formula & space group & case & measured & functional & remark & result \\
\hline
Sr₂Cr₃As₂O₂ & I4̄m2 & - & Sr2Cr3As2O2 (I4/mmm): ordered moment 3.34 μB (for Cr, neutron powder diffraction) & DFT (r2SCAN) & - & density of states within about 0.2 eV of the Fermi energy 0.351 states/eV per atom; spin polarization near the Fermi level 21.61 %; highest spin magnetic moment among all atomic sites 3.357 Bohr magnetons \\
LaSc₃S₄ & Pm3̄m & -0.75% (001) biaxial strain & - & DFT (PBEsol) & - & density of states within about 0.2 eV of the Fermi energy 0.542 states/eV per atom; strain energy Es 1.831 meV per atom; direction-averaged in-plane stress σip (positive for tension) -2.075 GPa \\
LaPt₂ZnSi₂ & P3̄m1 & - & - & hybrid DFT (HSE06) & - & density of states within about 0.2 eV of the Fermi energy 0.360 states/eV per atom \\
Ta₂P₃ & P6̄m2 & - & - & rev-vdW-DF2 & - & density of states within about 0.2 eV of the Fermi energy 0.571 states/eV per atom \\
TaCuAl₄ & P4/mmm & - & - & hybrid DFT (HSE06) & - & density of states within about 0.2 eV of the Fermi energy 0.401 states/eV per atom \\
ZnInGaGeN₄ & Pm & at the lattice parameters of ZnInGaSnN₄ & - & DFT (PBEsol) & - & density of states within about 0.2 eV of the Fermi energy 0.025 states/eV per atom \\
AuSn & Pm3̄m & - & - & hybrid DFT (HSE06) & - & density of states within about 0.2 eV of the Fermi energy 0.369 states/eV per atom; mean Fermi speed 13.96 10⁵ m/s \\
Ca₂Mg₂Au₄AlGa & C222 & -1.5% (010) biaxial strain & - & SCAN & doubtful & density of states within about 0.2 eV of the Fermi energy 0.399 states/eV per atom \\
Mg₂Y₃Ag & P4/mmm & at the lattice parameters of Mg₂Sc₃Ag & - & WC & - & density of states within about 0.2 eV of the Fermi energy 0.892 states/eV per atom \\
TiNb₂V & F4̄3m & - & - & HSE12s & - & density of states within about 0.2 eV of the Fermi energy 1.549 states/eV per atom; mean Fermi speed 4.043 10⁵ m/s \\
MgTi & Cmme & - & - & LAK & - & density of states within about 0.2 eV of the Fermi energy 0.482 states/eV per atom; mean Fermi speed 3.256 10⁵ m/s \\
Mn₂AlGe & I4mm & [110] axis strained uniaxially by +2% & - & HSEsol & doubtful: the average over energy may be far from the value at the Fermi level itself, and can even change the other way & density of states within about 0.2 eV of the Fermi energy 0.240 states/eV per atom \\
SnGe & P6̄m2 & [0001] axis strained uniaxially by +0.75% & - & DFT (r2SCAN) & - & density of states within about 0.2 eV of the Fermi energy 0.024 states/eV per atom; strain energy Es 0.579 meV per atom; uniaxial stress (tension positive) 0.882 GPa \\
Tl4GeBi2S & I-42m & - & - & DFT (PBEsol) & - & density of states within about 0.2 eV of the Fermi energy 0.243 states/eV per atom \\
BaLaZn₂Si₂ & P3̄m1 & - & - & r2SCAN+D3(BJ)-ATM+SOC & - & density of states within about 0.2 eV of the Fermi energy 0.527 states/eV per atom \\
fluorite-type CoSi2 & Fm-3m & +1% biaxial strain in the (111) plane & - & hybrid DFT (HSE06) & - & density of states within about 0.2 eV of the Fermi energy 0.266 states/eV per atom; mean Fermi speed 9.579 10⁵ m/s \\
Ir₂ZnSi & P4/mmm & - & - & HISS+SOC & - & density of states within about 0.2 eV of the Fermi energy 0.249 states/eV per atom \\
Ca₃PtAl₃Sn₂ & P6̄2m & - & - & rSCAN & doubtful: the average over energy may be far from the value at the Fermi level itself, and can even change the other way & density of states within about 0.2 eV of the Fermi energy 0.355 states/eV per atom \\
Zr3N2 & R-3m & - & - & SOGGA & - & density of states within about 0.2 eV of the Fermi energy 0.554 states/eV per atom \\
MgRh5 & P-62m & +1% biaxial strain in the (0001) plane & - & DFT (r2SCAN) & - & density of states within about 0.2 eV of the Fermi energy 1.153 states/eV per atom; strain energy Es 3.288 meV per atom; direction-averaged in-plane stress σip (positive for tension) 3.739 GPa \\
CoAu₃ & P4/mmm & - & - & hybrid DFT (HSE06) & not the ground state & density of states within about 0.2 eV of the Fermi energy 0.241 states/eV per atom; spin polarization near the Fermi level -10.26 %; highest spin magnetic moment among all atomic sites 2.465 Bohr magnetons \\
Ba2Au2In & Immm & - & - & WC & - & density of states within about 0.2 eV of the Fermi energy 0.695 states/eV per atom \\
CaGa₃Ge & Cm & - & - & vdW-DF-cx & - & density of states within about 0.2 eV of the Fermi energy 0.284 states/eV per atom \\
Rh₄AgLi & Pmmm & - & - & WC & - & density of states within about 0.2 eV of the Fermi energy 1.219 states/eV per atom \\
CaCuP & P6₃/mmc & - & - & AM05 & doubtful: the average over energy may be far from the value at the Fermi level itself, and can even change the other way & density of states within about 0.2 eV of the Fermi energy 0.149 states/eV per atom \\
HfZrZn2 & P4/mmm & - & - & DFT (r2SCAN) & - & density of states within about 0.2 eV of the Fermi energy 0.247 states/eV per atom; mean Fermi speed 3.474 10⁵ m/s; product of resistivity and electron mean free path, averaged over directions 45.33 10⁻¹⁶ Ω m² \\
Ti₂SSeTe₂ & P3m1 & - & - & OFR2 & - & density of states within about 0.2 eV of the Fermi energy 0.417 states/eV per atom \\
Mo7Ge & Pm-3 & - & - & hybrid DFT (HSE06) & - & density of states within about 0.2 eV of the Fermi energy 0.525 states/eV per atom \\
NiAu₂Zn & Fm3̄m & - & - & r2SCAN+SOC & - & density of states within about 0.2 eV of the Fermi energy 0.454 states/eV per atom \\
Zn5GaSn & P4/mmm & - & - & hybrid DFT (HSE06) & - & density of states within about 0.2 eV of the Fermi energy 0.315 states/eV per atom; second-order elastic constant C11 82.07 GPa; second-order elastic constant C12 32.14 GPa; second-order elastic constant C13 57.86 GPa; second-order elastic constant C33 48.10 GPa; second-order elastic constant C44 -24.21 GPa \\
Ni₂CoIn₃ & Cmmm & at the lattice parameters of Ni₂AuIn₃ & - & DFT (LDA) & - & density of states within about 0.2 eV of the Fermi energy 1.084 states/eV per atom; spin polarization near the Fermi level -40.75 %; highest spin magnetic moment among all atomic sites 0.609 Bohr magnetons \\
WGeSi & P4/mmm & - & - & vdW-DF2 & - & density of states within about 0.2 eV of the Fermi energy 0.261 states/eV per atom; G_Hill 122.6 GPa; E_Hill 286.6 GPa; second-order elastic constant C11 281.2 GPa; second-order elastic constant C12 90.06 GPa; second-order elastic constant C13 61.00 GPa \\